Simulation summary

Calculations on CsSnCl3 [R3m] with DD-RSH-CAM with spin-orbit coupling yield a theoretical band gap of 2.00 eV. Experiment gives CsSnCl3 (cubic perovskite, Pm-3m) a band gap of 2.83 eV (powder, 300 K, UV-visible diffuse reflectance).

Calculations on V4MoO13 [Pm] with HSE06 yield a theoretical band gap of 2.76 eV.

With HSE06, we obtain for lithium platinum nitride (Li$_{2}$PtN$_{2}$) [P$\bar{3}$m1, trigonal] a theoretical band gap of 2.41 eV.

Calculations on strontium lead sulfide (SrPbS$_{2}$) [I4$_{1}$/amd, tetragonal] with an optimally tuned hybrid with spin-orbit coupling yield a theoretical band gap of 1.66 eV.

Calculations on cubic perovskite barium zirconium oxide with HSE06+D3 yield a theoretical band gap of 4.78 eV. Experiment gives it a band gap of 4.8 eV (cubic perovskite, powder, UV-visible spectroscopy).

Calculations on LaBi$_{2}$Te$_{2}$I$_{5}$ [C2/m, monoclinic] with HSE06+D3 yield a theoretical band gap of 1.45 eV.

Calculations on VH$_{2}$BO$_{5}$ [P$\bar{1}$, triclinic] with HSE06 yield a theoretical band gap of 4.07 eV.

With HSE06, we obtain for C2ON2 [Cmc21] a theoretical band gap of 3.83 eV.

Calculations on ytterbium gallium silicide (YbGaSi) [P$\bar{6}$m2, hexagonal] with r²SCAN yield a theoretical band gap of 0.00 eV.

With r²SCAN, we obtain for cadmium tin selenide (CdSn$_{2}$Se$_{3}$) [P$\bar{3}$m1, trigonal] a theoretical band gap of 0.05 eV.

Calculations on gallium aluminum oxide (Ga$_{2}$Al$_{4}$O$_{9}$) [P$\bar{3}$c1, trigonal] with HSE06 yield a theoretical band gap of 6.57 eV.

Calculations on thorium titanium bromide (ThTiBr$_{8}$) [Cm, monoclinic] with HSE06 yield a theoretical band gap of 3.07 eV.